Computed values

| Crystal | Symmetry | Case | Theory | Remark | Result | experimental value |
|---|---|---|---|---|---|---|
| w-BN | P63mc | -0.8% biaxial strain in the (11-20) plane | GGA-PBEsol | - | static permittivity 6.7 | unstrained BN (phase not stated): static permittivity = 4.2 (ceramic, 298 K) |
| cubic CaO3Zr | Pm-3m, no. 221 | - | MACE-MPA-0+D3(BJ) (machine-learned potential) | - | bulk modulus 168 GPa | CaO3Zr (GdFeO3-type perovskite, Pnma): bulk modulus = 154 GPa (isothermal, from high-pressure compression) |
| RbSrI3 | Pnma | - | GGA-PBE | doubtful | hole mass (harmonic mean over directions) 1.778 m_e | - |
| CdO3Sn2 | P4/nmm, no. 129 | - | LDA | - | energy of formation -1.28 eV/atom | - |
| CsTlP2S6 | Imm2 | +1.2% biaxial strain in the (100) plane | PBE0@PBE | - | calculated band gap 3.54 eV | - |
| GePd2Pt2Si3 | Pm, no. 6 | - | PET-OMat-S (machine-learned potential) | - | shear modulus (Hill average) 55.90 GPa; Young's modulus (Hill average) 149.1 GPa | - |
| BiS | Fm-3m, no. 225 | - | LDA | - | calculated band gap 0.00 eV | - |
| Ge3N8Si2Sn | Pm, no. 6 | +4.5% shear strain between [001] and [010] | PBE+D3 | - | mean electron mass 0.29 m_e | - |
| BaSnTi2O6 | Amm2 | - | GGA-PBEsol | - | mean electron mass 0.84 m_e | - |
| Al2As4Ga3Sb | R3m, no. 160 | - | GGA-PBEsol | - | volume 23.9 Å³/atom | - |
| Al10TaW | P312, no. 149 | +1.2% uniaxial strain along [11-20] | r²SCAN | - | energy relative to the unstrained cell 1.504 meV/atom; uniaxial stress, positive in tension 2.521 GPa | - |
| CMoNTi | R3m, no. 160 | - | SevenNet-0 (machine-learned potential) | - | bulk modulus 260 GPa | - |
| Li2NbO6Ta | R3, no. 146 | - | GGA-PBE | doubtful | mean electron mass 1.22 m_e | - |
| wurtzite AlSb | P63mc | - | r²SCAN+D3(BJ) | - | elastic Debye temperature 294.9 K | AlSb (F-43m): Debye temperature = 292 K (referred to 0 K) |
| AlN | Fm-3m, no. 225 | +3.6% shear strain between [001] and [110] | GGA-PBEsol | doubtful: differences from other cells or methods may come from unequal k-meshes, smearings or other settings | lowest optical phonon at the zone centre (negative if imaginary) 461.2 cm⁻¹ | - |
| Ge2OPSb | Cm, no. 8 | - | LDA | - | volume 21.0 Å³/atom | - |
| ordered Zr0.5Ti0.5Cu | P4mm, no. 99 | - | GGA-PBE | - | net moment 0.30 μB/atom | - |
| GdGe2IrNi | P4/nmm, no. 129 | - | PBE+U | - | net moment 0.00 μB/atom | - |
| ordered Ge0.5Si0.5O2 | P6_3, no. 173 | - | rigid-ion Morse (force field) | doubtful | volume 18.9 Å³/atom | - |
| marcasite-type P2Ru | - | +3% biaxial strain in the (100) plane, other dimensions held | CHGNet 0.3.0 (machine-learned potential) | without LO-TO splitting | top optical phonon 293 cm-1 | - |
| ordered Ta0.75Nb0.25S2 | - | nanosheet, +3% biaxial strain in its plane | r²SCAN | - | density of states within about 0.2 eV of the Fermi level 0.645 states/eV per atom; energy relative to the unstrained cell 29.27 meV/atom; mean in-plane stress, positive in tension 4.550 N/m | - |
| HfNbO6Pb2 | P4/mmm, no. 123 | -1% uniaxial strain along [001] | GGA-PBEsol | - | volume 13.5 Å³/atom | - |
| La2Ti2O7 | Cmc21 | -2.25% biaxial strain in the (001) plane | PET-OMat-S (machine-learned potential) | - | volume 12.9 Å³/atom | unstrained La2Ti2O7 (P21): volume = 12.65 Å³/atom (diffraction) |
| Br6K2SbTl | Fm-3m, no. 225 | - | GGA-PBEsol | - | calculated band gap 0.64 eV | - |
| C2PTa | P6_3mc, no. 186 | - | LDA | - | volume 11.3 Å³/atom | - |
| C2SiTi | P3m1, no. 156 | +2% biaxial strain in the (0001) plane, other dimensions held | PET-OMat-S (machine-learned potential) | - | energy relative to the unstrained cell 11.88 meV/atom; mean in-plane stress, positive in tension 7.646 GPa | - |
| Cd2MnRh | Fm-3m, no. 225 | at 4.5 GPa | SevenNet-0 (machine-learned potential) | - | volume 16.6 Å³/atom | - |
| AsCsFe2Si | I4mm, no. 107 | spins alternating (100) planes | SCAN | - | density of states within about 0.4 eV of the Fermi level 0.446 states/eV per atom; largest spin moment on one atom 2.298 μB | - |
| La2ScYO6 | P4/mmm | - | GGA-PBEsol | - | density 5.883 g/cm³; mean distance to the nearest neighbour 2.212 Å; lattice constant a 4.162 Å; lattice constant c 8.273 Å; mean distance from the Y site to its 6 nearest neighbours 2.105 Å | - |
| S2W | - | nanosheet, +2% biaxial strain in its plane | GGA-PBEsol | - | electron affinity 4.17 eV | - |
| Bi2Ge2SeTe4 | Cm, no. 8 | - | GGA-PBEsol | doubtful: the gap is so narrow that the bands may be inverted | hole mass (harmonic mean over directions) 0.100 m_e | - |
| AsClMg2 | R3m, no. 160 | +1.5% biaxial strain in the (0001) plane | LAK | - | volume 27.2 Å³/atom | - |